Calculated properties

hexagonal NaNbS2 in P-6m2, no. 187 by PBEsol+DMFT -> largest persistent d-electron local moment in the paramagnet 0.000 μB, instantaneous d-shell moment (maximum over sites) 1.656 μB
CdMg3Se4 in Pmm2 by DFT (LDA) -> formation enthalpy -1.06 eV per atom
trigonal Ag2V2TiSe6 in P-31m, no. 162 by MACE-MPA-0 (machine-learned potential) (remark: without LO-TO splitting) -> highest optical phonon frequency at Γ 216 cm-1
tetragonal CO2 in P4_2/mnm, no. 136 by r2SCAN+rVV10+SOC -> cell volume per atom 13.5 Å³/atom; vs experiment: CO2 (Pa-3): volume = 14.82 Å³/atom (150 K, diffraction)